According to GGA-PBEsol, Na3Hg [Fm-3m] (at 4.5 GPa) has an average volume per atom of 22.4 Å³ per atom. At the AM05 level, L12 MnPt3 shows an average volume per atom of 14.4 Å³ per atom. As measured, it has a volume of 14.80 Å³/atom (diffraction). At the GGA-PBE level, Pd3Cu [Cmmm] (biaxially strained by +0.8% in the (001) plane) shows an average volume per atom of 14.7 Å³ per atom. At the GGA-PBEsol level, zinc-blende CuCl shows an average volume per atom of 18.6 Å³ per atom. When it is measured, the volume is 19.90 Å³/atom (diffraction). According to MACE-MPA-0 (machine-learned potential), HgTe [P3221] (under 1 GPa pressure) has an average volume per atom of 32.0 Å³ per atom. When HgTe (F-43m) at ambient pressure is measured, the volume is 34.01 Å³/atom (diffraction). At the CHGNet 0.3.0 (machine-learned potential) level, Fe2O3 [R-3c] (+1.5% uniaxial strain along [1-100]) shows an average volume per atom of 10.7 Å³ per atom. As measured, unstrained Fe2O3 (R-3c) has a volume of 10.06 Å³/atom (diffraction). According to r²SCAN, Ga5InN6 [P3m1] (+1% biaxial strain in the (0001) plane) has an average volume per atom of 12.2 Å³ per atom. According to rVV10, CrVP2 [Imm2] has an average volume per atom of 13.1 Å³ per atom.